Calculated properties

According to GLLB-SC, C7H8N4S [P21] (at 2 GPa) (remark: doubtful) has an average electron effective mass of 7.92 m0.

According to optB88-vdW, WNi [Pmma] (remark: without LO-TO splitting) has a highest-frequency Γ mode without LO–TO splitting of 240 cm⁻¹.

According to PBEsol, VPt4Si5 [P3m1] has a volume per atom of 16 A^3/atom.

In the lab, unstrained BaCu3O4 (Cmmm) shows a volume of 14.80 Å³/atom (diffraction). According to PET-OMat-S (machine-learned potential), BaCu3O4 [Cmmm] (-2.25% uniaxial strain along [100]) has a volume per atom of 15 A^3/atom.

At the r2SCAN level, Co2WSi3 [P-4m2] (+0.8% biaxial strain in the (001) plane) shows an energy difference ΔE with respect to the unstrained lattice of 2.019 meV/atom and an average in-plane stress (σxx + σyy)/2 (tensile > 0) of 3.074 GPa.

At the r2SCAN level, CoPtNi2Si5 [Imm2] shows a unit-cell edge length a of 3.778 Å, a lattice parameter b of 3.787 Å, a c of 16.71 Å, a density ρ of 7.107 g cm⁻³, a mean nearest-neighbour (NN) spacing of 2.298 Å and a shortest bond length from Pt to its first coordination sphere of 2.484 Å.

At the vdW-DF3-opt1 level, CIN [Pmmn] shows a computed energy gap of 3.7 eV.

At the TASK level, As2S3O2 [C2/c] shows a computed energy gap of 0.0 eV.

According to EV93, NbS2 (niobium disulfide) [Fmm2] has a DOS within ~0.2 eV of EF of 0.913 states/eV per atom and an average electron speed at the Fermi level of 2.214 10⁵ m/s.

According to HSE06, Sc4AlSiNO8 [P21/c] (on the lattice of Y4AlSiNO8) has a computed energy gap of 5.1 eV.

At the HSE06 level, LiTiSn2O6 [I4/m] shows a DOS within ~0.2 eV of EF of 0.173 states/eV per atom.

According to PBEsol, In3Al2P5 [R3m] (remark: doubtful) has an average electron effective mass of 0.11 m0.

At the PET-OMAD-S (machine-learned potential) level, CaIn2SiO6 [Cc] (-3.6% biaxial strain in the (001) plane) shows a volume per atom of 12 A^3/atom.

At the PET-OMat-S (machine-learned potential) level, MnFeAu4Zn2 [P4/mmm] shows a volume per atom of 16 A^3/atom.

At the HSE06 level, AgCr4MnSe8 [F-43m] (-1.6% biaxial strain in the (001) plane) shows a total magnetic moment per atom of 1.1 μ_B/atom.

At the PBEsol level, Mg6SnO8 [Fm-3m] (-0.75% biaxial strain in the (001) plane) shows a volume per atom of 10 A^3/atom.

Experimentally, Sc2Te3 (Fddd) has a volume of 29.41 Å³/atom (298 K, diffraction). At the r2SCAN level, Sc2Te3 (scandium(III) telluride) [Fddd] shows a volume per atom of 30 A^3/atom.

At the PBEsol level, NiGa2P3 [Cm] shows a DOS within ~0.4 eV of EF of 0.503 states/eV per atom.

At the PBEsol level, Ba3Al2Ge2 [Immm] shows a softest optical mode frequency at q = 0 (negative if unstable) of 49.62 cm⁻¹.

According to GFN1-xTB (tight binding), InB7P6As2 [P3m1] has a DOS within ~0.4 eV of EF of 0.118 states/eV per atom.

According to optPBE-vdW, Pt4Cu3 [I4/mmm] has a DOS within ~0.2 eV of EF of 1.073 states/eV per atom.

According to r2SCAN+rVV10, FePd3Au [Cmcm] has a volume per atom of 15 A^3/atom.

At the HSE06 level, Ba4W2SO7 [C2/m] shows a DOS within ~0.4 eV of EF of 0.227 states/eV per atom.

At the PBEsol level, MnCo7 [Fm-3m] (+1% biaxial strain in the (110) plane, other dimensions held) (remark: doubtful) shows a total magnetic moment per atom of 1.7 μ_B/atom.

At the PBEsol level, MgNb2S4 [Imm2] (at 4 GPa) shows a ΘD (elastic) of 346.1 K.

According to r2SCAN, HgZnTe2 [Pm] has an average electron effective mass of 0.05 m0.

As measured, unstrained Mn4N (ε, Pm-3m) has an ordered moment of 3.85 μB (for Mn, 77 K, corner site Mn I (0,0,0), neutron diffraction). At the r2SCAN level, Mn4N [Pm-3m] (+1.6% uniaxial strain along [111]) shows a DOS within ~0.2 eV of EF of 0.835 states/eV per atom, a spin polarisation of the electronic states near the Fermi level of -65.47 % and a maximum atom-resolved spin moment of 3.975 Bohr magnetons.

According to PET-OMAD-S (machine-learned potential), alpha-magnesium pyrovanadate (-2% uniaxial strain along [010]) has an energy difference ΔE with respect to the unstrained lattice of 1.968 meV/atom and an axial stress under uniaxial loading (tensile positive) of -2.713 GPa.

At the r2SCAN level, Pb2Sn2HgS5 [Cm] (Cm order with 38% unlike pairs) shows a total energy with respect to the Cm configuration with 14% unlike-atom pairs of 0.568 meV/atom.

According to HSE06, MnV5B8 [C2] (-1.5% biaxial strain in the (100) plane) (remark: doubtful) has a maximum atom-resolved spin moment of 2.917 Bohr magnetons.

At the HSE06 level, CsBaHgBi [F-43m] shows a volume per atom of 42 A^3/atom.

At the HSE06 level, NbInF3 [Pm-3m] (remark: without LO-TO splitting) shows a highest-frequency Γ mode without LO–TO splitting of 402 cm⁻¹.